Calculated properties

Calculations on W5TcAs12 in P-1 with r²SCAN yield a net magnetic moment of 0.0 μB/atom.
Calculations on hexagonal samarium sesquioxide in P-3m1 with r²SCAN yield a bulk modulus of 144 GPa. Experimentally, Sm2O3 (C2/m) has a bulk modulus of 153 GPa (powder, pressure-volume equation of state).
With r²SCAN, we obtain for BaZrP2 in I4/mcm a formation energy of -1.1 eV/atom.
Calculations on TiSi15C16 in I-43m with r²SCAN yield a bulk modulus of 222 GPa.